DFT results

crystal & space group & case & theory & remark & result & experimental value \\
\hline
Zn$_5$Sr & P6/mmm, hexagonal & - & r2SCAN+rVV10 & - & solar absorption efficiency of a flat surface 32 %; localised surface plasmon Q factor (−ε$_1$/ε$_2$) for 633 nm light 0.20; spectral reflectance at 633 nm 60 %; luminous transmittance in daylight (10 nm film) 17 %; reflectivity difference ΔR between polarisations at λ = 633 nm 8 points & - \\
Hg3Ta2(SO4)F10 & Fdd2 & - & r2SCAN, of the electrons alone, at long wavelengths & - & optical birefringence 0.247; refractive index n 1.807 & - \\
C15 Rh$_2$La & Fd$\bar{3}$m, cubic & - & r²SCAN & - & magnetic moment per atom 0.0 μB per atom & - \\
CuLi$_3$S$_2$ & P$\bar{4}$m2, tetragonal & temperature: 300, bands: hse06, carriers: holes, doping: 19 & derived from HSE06 and from r2SCAN's bands fitted to HSE06's (with spin-orbit coupling) & - & calculated band gap with SOC 3.36 eV & - \\
KZnCO$_3$F & P$\bar{6}$, hexagonal & - & r²SCAN & - & cell volume per atom 13 Å3/atom & KZnCO3F (P-6c2): volume = 13.02 Å³/atom (293 K, diffraction) \\
ZrBrCl$_2$ & Cmcm, orthorhombic & - & r²SCAN & - & energy width ΔE of the transparent range above the lowest plasmon resonance 2.24 eV; spectral width of the hyperbolic region 1.85 eV; C* 34; CIE L* 50; red–green coordinate a* 25; yellowness (b*) 23 & - \\
WZr$_2$O$_6$F$_2$ & Cmm2, orthorhombic & - & r2SCAN+rVV10 & - & wavenumber of the softest optical phonon 85 cm-1; maximum zone-center phonon frequency with LO-TO splitting 973 cm-1 & - \\
BiLiRb$_2$F$_6$ & P4/mmm, tetragonal & - & HSE & - & ε$_{inf}$ 2.31; wavenumber of the softest optical phonon -103 cm-1; maximum vibrational wavenumber 457 cm-1 & - \\
BN & P-6m2 & - & derived from HSE06 and from the Bethe-Salpeter equation (on r2SCAN's bands) & - & S$_1$ exciton transition energy (minimum direct HSE06 gap − E$_b$) 4.97 eV & - \\
CoMgNaH$_6$ & F$\bar{4}$3m, cubic & - & r²SCAN & - & frequency of the highest optical mode at q = 0 neglecting LO–TO splitting 1961 cm-1; ν (strongest IR line) 1801 cm-1; relative contribution of the strongest band to the total infrared intensity 77 %; integrated molar absorption coefficient of the strongest IR line 3758 km/mol per formula unit; volume-normalized sum of all IR mode intensities 69.40 km/mol per Å³ & - \\
Cd2O(OH)2 & P-3m1 & - & HSE & - & calculated bandgap 2.2 eV & - \\
InScCs$_2$Br$_6$ & Fm$\bar{3}$m, cubic & - & r2SCAN+rVV10 with independent particles and HSE06's gap, at 589 nm & - & birefringence Δn at 589 nm for a photon energy below the direct gap 0.000; index of refraction at λ = 589 nm (if hν is below the direct bandgap) 2.03 & - \\
sodium calcium tin antimonide (Na$_{5}$CaSnSb) & R3m & - & G0W0 from r2SCAN (with r2SCAN's spin-orbit coupling added) & - & calculated minimum direct band gap (G0W0+SOC) 0.92 eV; calculated G₀W₀+SOC gap difference E$_g$(direct) − E$_g$(fundamental) 0.18 eV & - \\
NaAsTe$_2$ & R$\bar{3}$m, rhombohedral & - & r2SCAN+rVV10 & - & cell volume per atom 28 Å3/atom & - \\
Sn$_3$KSbTe$_5$ & R3m, rhombohedral & - & r2SCAN+rVV10 & without LO-TO splitting & highest phonon wavenumber at q = 0 (without LO–TO splitting) 156 cm-1 & - \\
tetragonal scheelite VBiO$_4$ & I4$_1$/a, tetragonal & - & r2SCAN+D3 & - & total hyperbolic bandwidth 215 cm-1; wavenumber of the softest optical phonon 64 cm-1 & - \\